Computed values

[PW91] BO₃V (space group R3̄c), at the lattice parameters of AlBO₃: net magnetic moment = 0.40 μB/atom; vs experiment: unstrained BO3V (R-3c): saturation moment per atom 0.362 μB (single crystal, static magnetisation)
[PBEsol] Cd₅S₄Te (space group R3m), +1.5% axial strain along [0001] at fixed cross-section: energy relative to the unstrained cell = 1.300 meV/atom, uniaxial stress, positive in tension = 1.310 GPa
[rVV10] Hf3Si4C3Ge4 (space group R3m): volume = 17.4 Å³/atom
[PBEsol] Nb₂O₈TiV (space group Cm), biaxially strained by -0.8% in the (001) plane: calculated band gap = 0.00 eV
[r²SCAN] SSeSn₄Te₂ (space group Pm), biaxially strained by -0.8% in the (001) plane (remark: doubtful): longest distance from Te to its first shell of neighbours = 3.572 Å
[MACE-MPA-0 (machine-learned potential)] Ge₂HfSi₂Zr (space group C2): volume = 17.0 Å³/atom
[r²SCAN] CKO₂ (space group C2/m): volume = 15.1 Å³/atom; vs experiment: CKO2 (Pbam): volume 14.35 Å³/atom (diffraction)
[PBEsol] Al₆As₂PSb₃ (space group P3m1), biaxially strained by +1.5% in the (0001) plane: mean electron effective mass = 0.22 m_e